Simulation summary

[HSE06] MoCdInF₆ (P312, no. 149): volume = 19.0 Å³/atom
[LDA] SrRu2O6 (P-31m), -3% biaxial strain in the (0001) plane (remark: without LO-TO splitting): top optical phonon = 654 cm-1; vs observed: unstrained SrRu2O6 (layered hexagonal, Ru honeycomb, P-31m): highest zone-centre phonon 632.5 cm⁻¹ (powder, 300 K, polarized Raman)
[rMS-RPBEl] Ir₂PtNi (I4̄m2, no. 119), ε_biax = +0.75% in the (001) plane: calculated band gap = 0.00 eV
[HSE06] LaSnSbO₆ (P312, no. 149): calculated band gap = 5.04 eV
[r2SCAN] MoRh₂ (P6₃/mmc, no. 194): volume = 14.5 Å³/atom
[HSE06] TiPd₆In (P4/mmm, no. 123): density of states within about 0.2 eV of the Fermi level = 0.182 states/eV per atom
[PET-MAD-S 1.6 (machine-learned potential)] CaLa₂Zn₃ (P4/mmm, no. 123) (remark: without LO-TO splitting): top optical phonon = 164 cm-1
[PET-MAD-S 1.6 (machine-learned potential)] BeMg3TeS3 (R3m): lowest optical phonon at the zone centre (negative if imaginary) = 102.2 cm⁻¹
[M08-SO] Ga₃BP₄ (Amm2, no. 38): calculated smallest direct gap = 3.557 eV
[TM] NiB (Pnma): volume = 7.9 Å³/atom; vs observed: NiB (Cmcm): volume 8.02 Å³/atom (diffraction)
[PET-MAD-S 1.6 (machine-learned potential)] Ta₂SiC (R3̄m, no. 166) (remark: without LO-TO splitting): top optical phonon = 636 cm-1
[WC] HfRuGa₅ (P4/mmm, no. 123): volume = 16.7 Å³/atom
[HSE06] CuAg₈ (I4/mmm, no. 139) (remark: doubtful): density of states within about 0.2 eV of the Fermi level = 0.223 states/eV per atom
[r2SCAN] V₃Fe₅ (R32, no. 155) (remark: doubtful): energy of formation = -0.05 eV/atom
[r2SCAN] HfZrTiN₃ (P3m1, no. 156): resistivity times mean free path, ρλ (along c) = 9.212 10⁻¹⁶ Ω m²
[rVV10] HfTi4S10 (C2/m), +1.6% biaxial strain in the (001) plane: energy relative to the unstrained cell = 3.190 meV/atom, mean in-plane stress, positive in tension = 1.562 GPa
[r2SCAN] Al₆P₅As (C222, no. 21): lattice constant a = 5.506 Å, lattice constant b = 16.51 Å, lattice constant c = 5.505 Å, density = 2.599 g/cm³, mean distance to the nearest neighbour = 2.377 Å, shortest distance from P to its first shell of neighbours = 2.371 Å
[PET-MAD-S 1.6 (machine-learned potential)] Al₄PAs₃ (Pmm2, no. 25), under uniaxial strain of -4.5% in the [001] direction: energy relative to the unstrained cell = 10.15 meV/atom, uniaxial stress, positive in tension = -3.099 GPa
[r2SCAN+D3(BJ)] ThSe2Cl2 (C2/m), +3% biaxial strain in the (001) plane, other dimensions held (remark: without LO-TO splitting): top optical phonon = 293 cm-1
[HSE06] Mg₂ZnO₃ (Cmcm, no. 63): calculated smallest direct gap = 4.482 eV
[PET-MAD-S 1.6 (machine-learned potential)] YScAl₂N₄ (P2/m, no. 10), ε_biax = +2.4% in the (001) plane: volume = 11.0 Å³/atom
[r2SCAN] LiCaCoH6 (F-43m), -2% biaxial strain in the (110) plane: energy relative to the unstrained cell = 2.162 meV/atom, mean in-plane stress, positive in tension = -2.094 GPa
[HSE03] HfWCu₄ (F4̄3m, no. 216): net moment = 0.55 μB/atom
[LDA] MoRu₃ (P6₃/mmc, no. 194): density of states within about 0.2 eV of the Fermi level = 0.945 states/eV per atom
[HSE06] SiSn (Imm2, no. 44), at a pressure of 4 GPa: calculated smallest direct gap = 0.568 eV
[HSE06] Al₃P₂As (I4̄m2, no. 119), ε_biax = +2% in the (001) plane: calculated band gap = 2.01 eV
[LDA] NaAgZnSiTe4 (I-4) (remark: doubtful: it includes the strain energy of another functional's geometry): energy of formation = -0.25 eV/atom
[GFN1-xTB (tight binding)] 3R-moly disulfide, under uniaxial strain of +1% in the [11̄00] direction (remark: doubtful: it relaxed to a cell whose proportions differ from the given one's by over 8%): calculated band gap = 1.00 eV
[LAK] Co2NiSi3P6 (C2) (remark: doubtful: it includes the strain energy of another functional's geometry): energy of mixing from NiSiP2 and CoSiP2 in the P-4m2 structure = 3.276 meV/atom
[r2SCAN] InGa₄Al₂Sb₇ (R3m, no. 160): hole mass (harmonic mean over directions) = 0.105 m_e
[r2SCAN] chalcopyrite AISe (I4̄2d, no. 122): lowest optical phonon at the zone centre (negative if imaginary) = 24.20 cm⁻¹
[optB86b-vdW] Ta₆VCr₂Co₃ (Immm, no. 71): net moment = 0.20 μB/atom